Simulation summary

## PdMn₂Ta₃ in P4/mmm
PBEsol results
remark: doubtful: the average over energy may be far from the value at the Fermi level itself, and can even change the other way
average DOS within approximately ±0.2 eV of the Fermi level: 0.490 states/eV per atom

## Ni2In-type calcium dihydride, initial symmetry P63/mmc
RPA@r²SCAN results
formation energy per atom: -0.56 eV per atom
lab value: CaH2 (Pnma): formation enthalpy = -181.5 kJ/mol (single crystal, 298 K)

## CoTi₃Hf₃Sb₂ in P6̄2m
SG4 results
lowest optical phonon frequency at Γ (imaginary shown as negative): 90.35 cm-1

## PtCa₂O₄ in Cmmm, at 3 gigapascals
PBEsol results
remark: doubtful
directionally averaged hole effective mass (harmonic mean): 1.626 m₀

## PbSi₃C₂Ge₂ in Cm, at 1.5 gigapascals
r2SCAN results
a: 10.91 Å
cell length b: 3.083 Å
unit cell dimension c: 8.631 Å
ρ_calc: 5.348 g/cm3
average nearest-neighbour interatomic distance: 2.094 Å

## PbGeAs2 in Fdd2
PBEsol results
remark: doubtful
V/N: 24.3 Å3/atom

## MnP-type MoAs in Pnma, +2.25% shear strain between [001] and [010]
LDA results
average DOS within approximately ±0.2 eV of the Fermi level: 0.611 states/eV per atom

## Mn₂TmGe₂ in I4/mmm
r2SCAN results
average DOS within approximately ±0.2 eV of the Fermi level: 0.814 states/eV per atom
spin polarization near the Fermi level: -63.67 %
max. atomic spin moment ms: 3.832 Bohr magnetons
lab value: ordered moment = 6.63 μB (polycrystal, for Tm, 2 K, neutron powder diffraction)